Simulation summary

With PET-OMat-S (machine-learned potential), we obtain for Sn3Zr8Ge in P422, #89 (remark: without LO-TO splitting) a highest Γ-point phonon frequency of 248 1/cm.
Calculations on molybdenum mononitride in P63/mmc, #194 (+1.5% strain along [0001], no Poisson relaxation) with GGA-PBEsol yield a basal-plane resistivity due to electron-phonon scattering at 300 K of 12.54 micro-ohm cm, an e-ph resistivity at 300 K (I ∥ c) of 47.71 micro-ohm cm, an electron-phonon coupling strength λ of 0.682 and a mean free path l_e of conduction electrons at 300 K of 4.848 nm.
With r²SCAN, we obtain for AuCo3FeTi in R3m, #160 (remark: doubtful) a net magnetization of 1.11 μB/atom.
With DD-r2SCANH, we obtain for r-boron monosulfide a theoretical E_g (direct) of 4.473 eV.
Calculations on AlZnAsS in R3m, #160 with r2SCAN+D3(BJ) yield a m_e* of 0.20 mₑ.
With HSE, we obtain for Ag2CuSbTe4 in I-42m (remark: without LO-TO splitting) a highest Γ-point phonon frequency of 185 1/cm.
Calculations on AgRh2Zr in P4/mmm, #123 with PET-OMat-S (machine-learned potential) yield a cell volume per atom of 16.3 Å³ per atom.
With r²SCAN, we obtain for InCdLiSe3 in Cm, #8 (biaxially strained by +2.4% in the (001) plane, cell otherwise fixed) a lowest optical phonon frequency at Γ (imaginary shown as negative) of 50.18 1/cm, an average ε_∞ of 5.714 and a zero-frequency electronic refractive index (directional average) of 2.390.
Calculations on Rb2KNbO4 in I-42m with TM yield a formation enthalpy of -2.16 eV atom⁻¹.
With PBE0, we obtain for ScSeH in P-6m2 (remark: without LO-TO splitting) a highest Γ-point phonon frequency of 1052 1/cm.
With r²SCAN, we obtain for Ag5Hf in P4/mmm, #123 a formation enthalpy of 0.04 eV atom⁻¹.
With GGA-PBEsol, we obtain for Ti3Sb in Cmcm, #63 (remark: without LO-TO splitting) a highest Γ-point phonon frequency of 284 1/cm.
With r²SCAN, we obtain for PbHfSi2O8 in I-4m2, #119 a theoretical electronic band gap of 1.90 eV.
With MS-B86bl, we obtain for CaBaF4 in Cmcm, #63 a theoretical electronic band gap of 6.79 eV.
Calculations on CdAgAsO4 in I-4, #82 with MACE-MPA-0 (machine-learned potential) yield a compression modulus of 34 GPa.
Calculations on epsilon-titanium(II) oxide (under biaxial strain of -2.4% in the (10-10) plane) with GFN1-xTB (tight binding) yield an average DOS within approximately ±0.2 eV of the Fermi level of 0.830 states/eV per atom, an E(ε) − E(0) of 10.46 meV per atom and an average in-plane normal stress (+ tensile, − compressive) of -7.619 GPa.
Calculations on Ga4P2AsSb in P3m1, #156 (uniaxial strain ∥ [1-100]: +2%) with r²SCAN (remark: doubtful: the k-mesh, or the interpolation on it, may be too coarse) yield a shortest P nearest-neighbour distance of 2.358 Å.
Calculations on Rb2GeSeTe in P21/m (on the lattice of K2GeSeTe) with DD-RSH-CAM yield a theoretical E_g (direct) of 2.168 eV.
Calculations on IF in Cmcm with r2SCAN+D3(BJ) yield a cell length c of 7.486 Å, an average distance from each atom to its closest neighbor of 2.154 Å and an average distance between F and its 2 nearest neighbours of 2.154 Å.
Calculations on PtTiSi in P63mc, #186 with HISS yield an average DOS within approximately ±0.2 eV of the Fermi level of 0.242 states/eV per atom.
With r²SCAN, we obtain for GaLuAg2Se4 in I-4, #82 (remark: without LO-TO splitting) a highest Γ-point phonon frequency of 236 1/cm.
With LDA, we obtain for K2LiAlH6 in Fm-3m a cell volume per atom of 10.9 Å³ per atom.
Calculations on MoTiReS6 in P3m1, #156 with r2SCAN+rVV10 yield a net magnetization of 0.06 μB/atom.
With rVV10, we obtain for Ge2NiCl6 in P-3, #147 a m_e* of 2.60 mₑ.
With RPA@r2SCAN, we obtain for indium(II) sulfide in Fm-3m, #225 a formation enthalpy of -0.58 eV atom⁻¹. In experiments on InS (Pnnm), the formation enthalpy is -33.6 kcal/mol (298 K, combustion calorimetry).
With HSE06+D3(BJ), we obtain for Bi3SbS4Te2 in Pm, #6 a VRH shear modulus G of 24.48 GPa, a Hill-averaged Young's modulus of 61.19 GPa, a highest phonon frequency at q = 0 for the cell used in the calculation of 267.3 1/cm and a Poisson's ratio (Voigt–Reuss–Hill average) of 0.250.
With HSE, we obtain for AuIn4AlSe8 in P-42m a theoretical E_g (direct) of 1.221 eV.
Calculations on AlCuZr2 in I4/mmm, #139 with GGA-PBEsol (remark: without LO-TO splitting) yield a highest Γ-point phonon frequency of 338 1/cm.
With r²SCAN, we obtain for Zn5MgSe4Te2 in P31m, #157 a lowest optical phonon frequency at Γ (imaginary shown as negative) of 50.56 1/cm, an average κ_L at 300 K of 9.688 W/mK, a lattice thermal conductivity perpendicular to the c axis at 300 K of 9.804 W/mK, a c-axis phonon thermal conductivity κ_ph at T = 300 K of 9.455 W/mK and a direction-averaged lattice contribution to the thermal conductivity at 300 K with every element isotopically pure of 10.05 W/mK.
With PET-MAD-S 1.6 (machine-learned potential), we obtain for metallic rhodium in P63/mmc, #194 a lowest optical phonon frequency at Γ (imaginary shown as negative) of 87.92 1/cm.
Calculations on cobalt monogermanide in Pnma, #62 with MS-B86bl yield a theoretical electronic band gap of 0.00 eV. Experimentally, CoGe (P213) has a band gap of 0 eV (metallic, no gap).
Calculations on ZnPb3S2Se2 in R3m, #160 with HSE yield a formation enthalpy of -0.54 eV atom⁻¹.